DFT results

According to DFT-r2SCAN, TiV$_{2}$C (Cmcm, #63) has a formation energy of -0.44 eV/atom.

At the DFT-r2SCAN level, the (011) surface of GaPSe$_{2}$S$_{2}$ (P222, #16) (remark: perhaps lowered by a distortion) shows a surface energy of 0.25 J/m2.

At the r2SCAN+U level, VMo2O6 (P42/mnm) shows a formation energy of -2.18 eV/atom.

At the phonons at Γ and the response to a field (r2SCAN) level, Ag$_{2}$InGaTe$_{4}$ (I$\bar{4}$, #82) shows a static permittivity, as AMSET was given it of 12.3 and a polar phonon's effective energy of 20 meV.

At the DFT-HSE06 level, MgP$_{2}$ (Pna2$_{1}$, #33) shows a theoretical band gap of 2.03 eV.

At the DFT-HSE06 level, AgCuHgGeSe4 (I-4) shows a theoretical band gap of 0.65 eV.

At the AMSET (on r2SCAN's bands) level, calcium carbodiimide (R$\bar{3}$m, #166) shows a mobility of electrons in the photodiode of 31.5 cm²/(V s) and a mobility of holes in the photodiode of 13.1 cm²/(V s).

At the DFT-r2SCAN level, BaScO$_{3}$ (Pm$\bar{3}$m, #221) shows a largest atomic moment of 0.34 μB, a magnetisation of 0.16 T, a size of the spin polarisation at Fermi level of 100 % and a lead of parallel spins over the best other order of 24 meV per magnetic atom.

According to DFT-r2SCAN, LiBaP (P6$_{3}$/mmc, #194) has a volume of 25.7 Å³/atom.

According to DFT-HSE06, NaMnF4 (P21/c) (remark: the magnetic order is undecided) has a largest atomic moment of 3.26 μB, a magnetisation of 0.59 T and a lead of parallel spins over the best other order of 0.0 meV per magnetic atom. Experiment gives it an ordered moment of 3.5 μB (for Mn, 4 K, neutron powder diffraction).

According to DFT-r2SCAN, Hf$_{9}$W$_{4}$Se (P6$_{3}$/mmc, #194) has a density of 14.13 g/cm³, an energy above competing phases of 6 meV/atom, a cohesive energy of 6.81 eV/atom and a states at Fermi level of 0.73 per eV per atom.

According to r2SCAN+DMFT at 600 K with a fixed double counting, Fe7Ga (I4/mmm) has a resistivity's change with a tenth of the assumed scattering rate of 4 %, a paramagnet's power factor at 600 K by DMFT of 0.1 μW/(cm K²) and a paramagnet's electronic thermal conductivity at 600 K by DMFT of 12.0 W/(m K).

At the DFT (LDA) level, Sc$_{3}$Se$_{2}$S$_{2}$ (C2/m, #12) shows a repulsion by spin fluctuations μₛ of 0.07.

At the DFT-r2SCAN level, MnNi$_{2}$In$_{4}$ (P4/mmm, #123) shows a bulk modulus of 98 GPa.

At the DFT-HSE06 level, NaSb (P2$_{1}$/c, #14) shows a theoretical band gap of 0.89 eV. Experiment gives NaSb (P21/c) a band gap of 0.82 eV.

At the r2SCAN+U, with HSE06's ε∞ level, Na$_{6}$Ni$_{3}$MnSb$_{2}$O$_{12}$ (P2, #3) shows a largest coupling of a longitudinal thickness vibration of 0.0 %, a largest longitudinal piezoelectric voltage coefficient of 6.5 mV m/N, a largest harvesting figure e31,f²/ε of 0.1 GPa and a largest coupling of a shear thickness vibration of 0.1 %.

According to DFT-r2SCAN, YNi$_{3}$Si$_{2}$ (Imma, #74) has a magnetic moment of 0.00 μB/atom.

According to DFT-r2SCAN, the (101) surface of α-titanium(II) oxide (C2/m, #12) has a surface energy of 1.43 J/m2.

At the r2SCAN+U level, perovskite YTiO$_{3}$ shows a free path beyond which half of the heat is carried at 300 K by the Boltzmann equation in r2SCAN+U of 31.2 nm, a share of the heat-carrying phonons' scattering that is by four-phonon collisions at 300 K by the Boltzmann equation in r2SCAN+U of 5.7 % and a share of the lattice thermal conductivity in r2SCAN+U at 300 K that is left in grains of 50 nm of 61.3 %.

According to DFT-r2SCAN, the (11-1) surface of RbAgHfTe3 (P21/m) has a surface energy of 0.28 J/m2.

According to isotropic Eliashberg theory in PBEsol, Ho$_{3}$N$_{2}$Se (P6$_{3}$/mmc, #194) has a superconducting temperature by isotropic Eliashberg theory of 0.0 K.

At the Meep, on r2SCAN level, NaHo4S5 (Immm) shows a wire-grid extinction ratio at 365 nm of 2.5 dB and a wire-grid transmittance at 365 nm of 85 %.

At the DFT-HSE06 level, Ag$_{2}$In$_{2}$Te$_{3}$Se (C2, #5) shows a theoretical least direct gap of 0.94 eV.

According to DFT-HSE06, K2Ce2S5 (Cmce) has a theoretical band gap of 1.46 eV.